First-principles data

According to GGA-PBEsol, In6AlN2As5 (Cm, No. 8) has a V/N of 23 Å³ per atom.
At the PW91 level, YIn2N3 (P-3m1) shows a theoretical VBM–CBM gap of 0.8 eV.
According to GW (G0W0@PBE), LaYO3 (P3m1) has a theoretical VBM–CBM gap of 5.9 eV.
At the CHGNet 0.3.0 (machine-learned potential) level, Si7C (P-43m, No. 215) shows a V/N of 17 Å³ per atom.
At the HSE06@PBE level, a 2D slab of GST124 (GeSb2Te4) (+0.75% biaxial strain in its plane) shows a theoretical VBM–CBM gap of 0.7 eV.
At the GGA-PBEsol level, a 2D slab of SnZnTe2 (-1.5% biaxial strain in its plane) (remark: doubtful) shows an ionization energy of 5.5 eV.
At the WC level, A15 V3Ga (Pm-3n) (spins ferromagnetic) shows a DOS near E_F (about ±0.2 eV) of 1.721 states/eV per atom, a spin polarisation near the Fermi level of -9.23 % and a highest spin magnetic moment among all atomic sites of 0.330 μB.
At the r²SCAN level, CdZnSSe (Pmm2, No. 25) (remark: without LO-TO splitting) shows a highest optical phonon frequency at Γ of 269 cm⁻¹.
According to PBE0, chalcopyrite copper indium diselenide (I-42d, No. 122) has a theoretical VBM–CBM gap of 1.4 eV. As measured, it has a band gap of 0.98 eV (chalcopyrite).
According to GGA-PBEsol, RbYTiO4 (I4mm) has a V/N of 16 Å³ per atom.
At the MACE-MPA-0 (machine-learned potential) level, beta-silicon carbide (+2.4% uniaxial strain along [001]) shows a V/N of 11 Å³ per atom. In experiments on unstrained SiC (F-43m), the volume is 10.35 Å³/atom (diffraction).
According to PBEsol+D3(BJ), Na4Sb3Br3 (Cm, No. 8) has a V/N of 30 Å³ per atom.
At the MACE-MPA-0 (machine-learned potential) level, Pb8S7Se (P2/m) (+1.5% biaxial strain in the (001) plane) shows a strain energy per atom of 2.509 meV atom⁻¹ and an average in-plane normal stress (+ tensile, − compressive) of 0.961 GPa.
According to PET-OMAD-S (machine-learned potential), CaZrCd4Sb4 (P2/m, No. 10) (-1.5% biaxial strain in the (001) plane) (remark: doubtful: it relaxed to a cell whose proportions differ from the given one's by over 8%) has a strain energy per atom of 1.104 meV atom⁻¹ and an average in-plane normal stress (+ tensile, − compressive) of -0.252 GPa.
At the revPBE level, a 2D slab of HfZrSn2Se8 shows a workfunction of 5.6 eV.
According to GGA-PBE, Li4PbSe2I2 (P4/mmm, No. 123) has a V/N of 28 Å³ per atom.